Computed values

At the PET-OMat-S (machine-learned potential) level, orthorhombic IrCuAl$_{2}$ (space group Cmme) shows a formation energy of -0.66 eV per atom.
According to r2SCAN meta-GGA, trigonal La$_{6}$TiNbBi$_{10}$ (space group P$\bar{3}$1m) has a N(E) within ~0.4 eV of E$_{F}$ of 0.503 states/eV per atom.
According to HSE06 hybrid DFT, triclinic Mo$_{2}$FeTe$_{4}$ (space group P$\bar{1}$) (on the lattice of Mo2RuTe4) has a calculated energy band gap of 0.68 eV.
At the r2SCAN+D3(BJ)-ATM level, monoclinic ordered GaSe$_{0.75}$S$_{0.25}$ (space group Cm) (Cm order with 44% unlike pairs) shows a configurational energy relative to the ordered Cm structure containing 39% unlike pairs of -1.394 meV/atom.
According to PET-MAD-S 1.6 (machine-learned potential), cubic perovskite barium metatitanate (-2.4% biaxial strain in the (001) plane) has a cell volume per atom of 12.3 A^3/atom. Measurements on unstrained BaTiO3 (Pm-3m) find a volume of 13.14 Å³/atom (298 K, diffraction).
According to MS2, orthorhombic VTiTaGe$_{3}$ (space group Imm2) (remark: doubtful: it includes the strain energy of another functional's geometry) has a formation energy of -0.12 eV per atom.
According to DFT-LDA, cubic Ba$_{3}$SiO (space group Pm$\bar{3}$m) has a formation energy of -1.32 eV per atom.
At the rev-vdW-DF2 level, orthorhombic ordered HfSi$_{0.5}$Ge$_{0.5}$ (space group Pmmm) shows a N(E) within ~0.2 eV of E$_{F}$ of 0.430 states/eV per atom and an average band velocity magnitude at E$_{F}$ of 4.864 10⁵ m/s.
At the TM level, trigonal Ba$_{3}$SrFe$_{2}$S$_{9}$ (space group P3m1) (remark: not the ground state) shows a N(E) within ~0.4 eV of E$_{F}$ of 0.741 states/eV per atom and a maximum spin magnetic moment on a single atom of 2.105 μ_B.
At the HISS level, cubic MgPt$_{4}$Ag (space group F$\bar{4}$3m) shows a calculated energy band gap of 0.00 eV.
According to SCAN, trigonal SrRuTeO$_{6}$ (space group P312) (-0.75% biaxial strain in the (0001) plane) has a maximum spin magnetic moment on a single atom of 1.496 μ_B.
According to HSE06 hybrid DFT, zinc blende manganese monotelluride (+1.5% biaxial strain in the (111) plane) has a net spin moment of 2.50 Bohr magnetons per atom.
According to HSE06+D3, orthorhombic carbon bisulfide (space group Pbcn) (at 2 GPa) has a cell volume per atom of 23.2 A^3/atom.
According to SevenNet-0 (machine-learned potential), Re8Ge (space group I4/mmm) has a cell volume per atom of 15.0 A^3/atom.
At the TM level, rhombohedral Ba$_{2}$SrCu$_{3}$As$_{3}$ (space group R32) (R32 order with 67% unlike pairs) shows a N(E) within ~0.4 eV of E$_{F}$ of 0.298 states/eV per atom.
At the PET-OMAD-S (machine-learned potential) level, CaMgMo2N6 (space group P1) shows a cell volume per atom of 13.8 A^3/atom.
At the HSE12 level, Ca2OsBiO6 (space group R-3) (-3% biaxial strain in the (0001) plane) shows a net spin moment of 0.30 Bohr magnetons per atom.
According to r2SCAN+D3(BJ), CH3N3O2Se (space group P-1) has a distance from oxygen to the furthest atom in its first coordination sphere of 1.613 Å.
According to HSE06+D3, thiourea (thiocarbamide) phase VI has a CBM effective mass of 1.76 mₑ.
At the MACE-MPA-0 (machine-learned potential) level, tetragonal AuAg$_{4}$Zn$_{4}$ (space group I4/mmm) (remark: doubtful: it relaxed to a cell whose proportions differ from the given one's by over 8%) shows a c$_{44}$ of 46.35 GPa, a Poisson's ratio from the Hill-averaged bulk and shear moduli of 0.403, a polycrystalline longitudinal elastic wave velocity v$_{l}$ of 3.336 km s⁻¹, an aggregate shear-wave velocity V$_{S}$ of 1.347 km s⁻¹ and a θ$_{D}$^el of 178.8 K.
According to PET-OMat-S (machine-learned potential), orthorhombic Zr$_{6}$FeMg$_{5}$ (space group Immm) has a cell volume per atom of 21.3 A^3/atom.
According to GGA-PBEsol, tetragonal FeCo$_{5}$Ga$_{2}$ (space group I4/mmm) has a N(E) within ~0.2 eV of E$_{F}$ of 0.916 states/eV per atom, an electron spin polarization in an energy window around E$_{F}$ of -56.53 % and a maximum spin magnetic moment on a single atom of 2.687 μ_B.
According to r2SCAN meta-GGA, triclinic Cu$_{2}$Ga$_{2}$SeTe$_{3}$ (space group P1) has a calculated energy band gap of 0.64 eV.
According to r2SCAN meta-GGA, orthorhombic Cu$_{2}$ZnPbTe$_{4}$ (space group Aem2) has a calculated energy band gap of 0.00 eV.